First-principles data

SrNi$_{2}$As$_{2}$ (I4/mmm), (100)-plane biaxial strain: -1.5% by HSE12s -> computed band gap 0.0 eV; vs measured: unstrained SrNi2As2 (I4/mmm): band gap = 0 eV (a metal, no gap)
LaLi$_{5}$F$_{8}$ (I$\bar{4}$m2) by MN12-SX -> computed smallest valence-to-conduction band gap at the same k-point 9.335 eV
KLiO (F$\bar{4}$3m) by HISS -> CBM effective mass 0.50 m_e
MoGeC2 (P3m1) by DFT-LDA -> enthalpy of formation 0.5 eV atom⁻¹
ordered SnS$_{0.25}$Te$_{0.75}$ (R$\bar{3}$m) by PET-OMAD-S (machine-learned potential) -> min. optical phonon freq. at Γ (imag. as negative) 22.64 cm⁻¹
Al$_{2}$Si$_{2}$S$_{5}$O (Cm) by DFT (PBEsol) -> transverse elastic wave velocity in the polycrystal 4.180 km/s, Debye characteristic temperature from elastic data 533.7 K
Ge$_{2}$Nb$_{4}$GaSiSb$_{4}$ (I$\bar{4}$2m) by r2SCAN meta-GGA -> average volume per atom 19 Å³ per atom
ordered AlSb$_{0.625}$As$_{0.375}$ (R3) by HSE03 (remark: doubtful: it includes the strain energy of another functional's geometry) -> formation energy referenced to the Pa$\bar{3}$ phases of AlAs and AlSb 29.21 meV atom⁻¹
CaTlInBr$_{4}$ (Cm) by r2SCAN meta-GGA -> CBM effective mass 0.55 m_e
Ca$_{2}$AgMg (Amm2) by r2SCAN meta-GGA -> average volume per atom 30 Å³ per atom
chalcopyrite cadmium germanium diarsenide (I$\bar{4}$2d), +3.6% [001]/[110] shear strain by DFT (PBEsol) -> min. optical phonon freq. at Γ (imag. as negative) 40.93 cm⁻¹
Sn6SiC (P3m1), +0.75% biaxial strain in the (0001) plane by GFN1-xTB (tight binding) (remark: without LO-TO splitting) -> ω$_{max}$(Γ) 535 cm⁻¹
Ba3SrHf2Se8 (C2) by r2SCAN meta-GGA -> average volume per atom 34 Å³ per atom
Ga$_{3}$GeCN$_{3}$ (Pm) by PET-OMat-S (machine-learned potential) -> average volume per atom 12 Å³ per atom
Sc-Rh-Pt compound ScRhPt2 (P4/mmm, No. 123) by DFT-LDA -> min. optical phonon freq. at Γ (imag. as negative) 124.6 cm⁻¹
Fe$_{3}$GaSi$_{2}$ (P6/mmm), (0001)-plane biaxial strain: -0.8% by TM -> net magnetization 0.0 μB per atom